When MgHg2Se2Te (space group Imm2, #44) is calculated with PBEsol (remark: without LO-TO splitting), the highest-frequency Γ mode without LO–TO splitting is 276 cm^-1.

When α-Ga2O3 (uniaxially strained by +1.5% along [1-100]) is calculated with r2SCAN (remark: without LO-TO splitting), the highest-frequency Γ mode without LO–TO splitting is 696 cm^-1. As measured, Ga2O3 (corundum, R-3c) has a highest zone-centre phonon of 686.7 cm⁻¹ (film, Raman scattering).

When KAgCdS2 (space group P2/c, #13) is calculated with r2SCAN (remark: without LO-TO splitting), the highest-frequency Γ mode without LO–TO splitting is 338 cm^-1.

We ran MEAM (force field) on D1a WNi4 (uniaxially strained by +2.4% along [110]) (remark: without LO-TO splitting) and found that its highest-frequency Γ mode without LO–TO splitting is 307 cm^-1.

We ran HSE06 on V2Ni2PtPd (space group Pmm2, #25) (remark: without LO-TO splitting) and found that its highest-frequency Γ mode without LO–TO splitting is 281 cm^-1.

We ran PET-OMat-S (machine-learned potential) on VPt (space group P4/mmm, #123) (ε_biax = +3% in the (100) plane) (remark: without LO-TO splitting) and found that its highest-frequency Γ mode without LO–TO splitting is 185 cm^-1.

When Bi2OS2 (space group C2/m, #12) is calculated with rVV10 (remark: without LO-TO splitting), the highest-frequency Γ mode without LO–TO splitting is 517 cm^-1.

When Be2Mg2SeTe3 (space group P-4m2, #115) (constrained to the Be2Mg2STe3 lattice) is calculated with r2SCAN (remark: without LO-TO splitting), the highest-frequency Γ mode without LO–TO splitting is 498 cm^-1.